{"compound": "silver monoiodide", "space_group": "Fm-3m", "method": "HSE", "theoretical min. direct gap [eV]": 3.43, "lab value": "AgI (P63mc): band gap = 2.8 eV"}
{"compound": "BaFeO2F", "space_group": "P4/mmm", "method": "HSE", "theoretical min. direct gap [eV]": 2.90}
{"compound": "BiCuSeCl2", "space_group": "Pnma", "method": "HSE", "theoretical min. direct gap [eV]": 1.79, "lab value": "band gap = 1.33 eV (powder, 300 K, diffuse reflectance)"}
{"compound": "V2B2O5", "space_group": "P21", "method": "HSE", "electronic band gap at the HSE06 level [eV]": 3.60}
{"compound": "double perovskite Ba2ScNbO6", "method": "the RPA on formation and cohesion (on PBEsol's orbitals)", "formation energy in the random phase approximation [eV atom⁻¹]": -3.37}
{"compound": "ZnMnO2", "space_group": "Pna21", "method": "r²SCAN", "net magnetization [μB per atom]": 0.0}
{"compound": "Cs3AuO3", "space_group": "P-1", "method": "HSE", "formation energy from the elements [eV atom⁻¹]": -0.9}
{"compound": "Be2CrF6", "space_group": "P-1", "method": "r2SCAN+U", "largest atom-resolved magnetic moment [μ_B]": 2.92, "μ_0M_s [T]": 0.00, "ferromagnetic stabilization energy relative to the lowest competing magnetic order [meV per magnetic atom]": -178}
{"compound": "boron orthophosphate", "space_group": "C2221", "method": "PBE0", "theoretical bandgap [eV]": 9.7}
{"compound": "Co2PdPt", "space_group": "P4/mmm", "method": "r²SCAN", "largest atom-resolved magnetic moment [μ_B]": 2.23, "μ_0M_s [T]": 1.09, "magnitude of the spin polarization at the Fermi level [%]": 59, "ferromagnetic stabilization energy relative to the lowest competing magnetic order [meV per magnetic atom]": 68}
{"compound": "Tl4SnTe3", "space_group": "R-3m", "method": "r2SCAN+rVV10", "theoretical density [g cm⁻³]": 7.88, "energy relative to the most stable decomposition products [meV/atom]": 42, "cohesive energy [eV atom⁻¹]": 2.84, "DOS at EF [per eV per atom]": 0.02, "lab value": "Tl4SnTe3 (tetragonal, I4/mcm): density = 8.6 g/cm³ (directly measured)"}
{"compound": "K2Ti6O12S", "space_group": "C2/m", "method": "r2SCAN+rVV10", "theoretical min. direct gap [eV]": 1.15}